At the MN15-L level, D03 Mn₃Si (uniaxial strain ∥ [001]: -2.4%) shows a density of states within about 0.2 eV of the Fermi level of 0.843 states/eV per atom, a mean Fermi velocity of 3.028 10⁵ m/s, a spin polarisation near the Fermi level of -25.80 % and a largest spin moment on one atom of 2.957 μB. When unstrained Mn3Si (Heusler type, Fm-3m) is measured, the ordered moment is 0.2 μB (for Mn, Mn II site, approximate).
According to vdW-DF2, monoclinic Sr₂SbAs₅ [Cm] has a volume of 30.3 Å³/atom.
According to PET-OMat-S (machine-learned potential), rhombohedral Zr₂Pt₂PbSi [R3m] has a volume of 21.0 Å³/atom.
At the DFT-HSE06 level, orthorhombic ZrTiCu [Imma] (remark: doubtful: it includes the strain energy of another functional's geometry) shows an energy of formation of 0.07 eV/atom.
At the optB86b-vdW level, trigonal TiIrAl₃ [P3m1] shows a volume of 16.9 Å³/atom.
According to SevenNet-0+D3(BJ) (machine-learned potential), rhombohedral H₃OBr [R3m] (remark: without LO-TO splitting) has a top optical phonon of 2858 cm-1.
At the TASK level, tetragonal In₅AlP₆ [P-4m2] shows a calculated band gap of 2.08 eV.
According to DFT-HSE06, monoclinic SrW₂O₆ [C2/m] (-1% (001) biaxial strain) has a lowest optical phonon at the zone centre (negative if imaginary) of 111.3 cm⁻¹.
At the DFT-PBEsol level, tetragonal MgCd₂STe₂ [I-4m2] (remark: without LO-TO splitting) shows a top optical phonon of 285 cm-1.
According to r²SCAN+rVV10, hexagonal TiNiSb [P6₃mc] has a calculated band gap of 0.00 eV.
At the PBEsol+SOC level, cubic RhCuAl₂ [Fm-3m] shows a calculated band gap of 0.00 eV.
At the HISS level, triclinic GeO₂ [P1] shows a volume of 19.8 Å³/atom. When GeO2 (P42/mnm) is measured, the volume is 9.22 Å³/atom (diffraction).